Compound  Symmetry  System  Functional  Remark  Result  experiment
NiPtBa6  P-31c, No. 163  palladium substitutional on platinum, 1-in-4 replacement  r2SCAN  -  unit-cell edge length a 7.807 Å; lattice parameter c 14.91 Å; mean distance between the dopant and its 6 nearest neighbours 3.195 Å; ΔV_atom/V_atom 0.242 %  -
La4Ni8AgAuSb6  I-42m  -  r2SCAN  -  ΔH_f -0.7 eV atom⁻¹  -
TaSi4C5  P3m1, No. 156  -  PBEsol  -  average DOS within approximately ±0.4 eV of the Fermi level 0.207 states/eV per atom  -
Sr2Ca2SbBiO  I4mm, No. 107  -  SevenNet-l3i5+D3(BJ) (machine-learned potential)  -  average volume per atom 28 Å3/atom  -
Ta2NbP3  -  (10-10) film, about 10 Å thick ({11-20} on the underlying hexagonal axes)  PBEsol  -  calculated band-gap energy 0.0 eV  -
ZnGa2O4 (zinc gallate)  I41/amd, No. 141  molybdenum substitutional on zinc, 1-in-4 replacement  r2SCAN  doubtful: the moment doesn't fit the electron count, so bands are partly filled on this k-mesh  calculated largest eigenvalue gap in the neighborhood of the Fermi level 2.256 eV; calculated energy gap between occupied and unoccupied states 0.000 eV  -
MoRb2O2S2  C2/c, No. 15  (001) surface plane, 12.7 Å thick film  r²SCAN+SOC  -  E_surf 0.2 J/m^2  -
Zn4Cd2S5Te  P3, No. 143  -  PBEsol  -  calculated band-gap energy 1.5 eV  -
Ba4NaB3N6  Im-3m, No. 229  carbon substitutional on nitrogen, 1-in-12 replacement  r2SCAN  -  substitution energy E_sub 3.9 eV  -
PtHfSr  P4/nmm, No. 129  (100) surface plane, 11.7 Å thick film  r²SCAN+SOC  -  average DOS within approximately ±0.2 eV of the Fermi level 1.139 states/eV per atom  -
SbTe  P-3m1, No. 164  palladium substitutional on antimony (site 2 of 3), 1-in-24 replacement  BEEF-vdW  -  maximum site-projected spin moment 0.279 μB  -
Cu4RuY5  P4/mmm, No. 123  (110) surface plane, 9.6 Å thick film  r²SCAN+SOC  -  average DOS within approximately ±0.2 eV of the Fermi level 0.788 states/eV per atom  -
W3TaS3Se5  Cm, No. 8  neutral missing selenium atom (site 1 of 5), supercell size: 24 atoms, reference: pure elements  r²SCAN+rVV10  -  defect formation energy 3.5 eV  -
GaCsO2  C2/m, No. 12  -  PBEsol  -  hole conductivity effective mass (directional harmonic mean) 0.743 mₑ; Voigt–Reuss–Hill shear modulus 46.30 GPa; Young's modulus (Voigt–Reuss–Hill average) 121.8 GPa; isotropic Poisson ratio (VRH) 0.315; polycrystalline longitudinal sound velocity 5.056 km s⁻¹; shear sound speed (polycrystalline) 2.627 km s⁻¹  -
InAl2GaMg2O8  Cm, No. 8  -  LAK  -  electron effective mass m* 0.33 mₑ  -
Zn2CaCs2Se4  C2/m, No. 12  -  PBEsol  -  ΔH_f -1.2 eV atom⁻¹  -
Hf2MgC  R-3m, No. 166  silicon substitutional on carbon, 1-in-13 replacement  r2SCAN  doubtful  substitution energy E_sub 2.8 eV  -
Ga3InZn4La2  P-4m2, No. 115  neutral zinc self-interstitial, periodic cell with 30 atoms  BEEF-vdW  -  average DOS within approximately ±0.4 eV of the Fermi level 0.296 states/eV per atom  -
K2CsAsO4  I-42m, No. 121  (100) surface plane, 9.6 Å thick film  HSE06  -  ionization potential 6.2 eV  -
Au  Fm-3m  -  r²SCAN+SOC  doubtful  average DOS within approximately ±0.4 eV of the Fermi level 0.357 states/eV per atom  -
NpOI  P4/nmm, No. 129  two-dimensional (2D) nanosheet, 2-layer stack  r²SCAN+D3(BJ)  -  cleavage energy E_cl 0.3 J/m^2  -
NaAsS2  C2/c, No. 15  (001) surface plane, 11.0 Å thick film  r2SCAN  -  calculated E_g^dir 1.347 eV  bulk NaAsS2 (P21/c): band gap 2.23 eV
Cs2Ag2CrTe4  C2/m  -  AM05  -  magnetic moment per atom 0.3 μB/atom  -
Cu3PS4 (copper thiophosphate)  P-43m, No. 215  -  LDA  -  calculated band-gap energy 0.0 eV  -